Compound  Space group  System  expt.  Functional  Remark  B_0 [GPa]
CuRu  Pm-3m, cubic  -  -  DFT-PBE  -  215
Na4MgAg  I422, tetragonal  -  -  PET-OMAD-S (machine-learned potential)  -  15
MnSe  Fm-3m, cubic  -  -  MACE-MPA-0 (machine-learned potential)  not the ground state  58
In2NP  Pmc2_1, orthorhombic  -  -  PBE+D4  -  88
Hg6SSe5  P3m1, trigonal  keeping the Cd6SSe5 lattice  -  PET-MAD-S 1.6 (machine-learned potential)  -  56
PdNi5  P-6m2  -  -  SevenNet-l3i5 (machine-learned potential)  -  222
Cd3SeTe2  P3m1, trigonal  -  -  DFT-PBEsol  -  44
Ga2PAs  P-4m2  on the lattice of In2PAs  -  GFN1-xTB (tight binding)  -  28
TaN  P6_3/mmc, hexagonal  -  TaN (phase not stated): bulk modulus 288 GPa  PET-OMat-S (machine-learned potential)  -  351
rock-salt BaO  Fm-3m, cubic  -  bulk modulus 69 GPa (NaCl type)  rSCAN  -  77
ordered PbS0.5Se0.25Te0.25  Cmmm, orthorhombic  -  -  DFT-PBE  -  47
ordered Ta0.5Nb0.5C  Cm, monoclinic  -  -  PET-OMat-S (machine-learned potential)  -  299
Ti5NbO10  Amm2, orthorhombic  -  -  MACE-MPA-0 (machine-learned potential)  -  141
NaCl-type SnS  -  -  SnS (Pnma): bulk modulus 36.6 GPa (synchrotron powder XRD under pressure)  PET-OMAD-S (machine-learned potential)  -  62
Ru2IrNiAl4  R-3m, rhombohedral  -  -  PET-OMat-S (machine-learned potential)  -  195
face-centered cubic Ru  -  -  Ru (P63/mmc): bulk modulus 310.6 GPa (single crystal, 298 K, Reuss value from single-crystal elastic constants)  CHGNet 0.3.0 (machine-learned potential)  -  284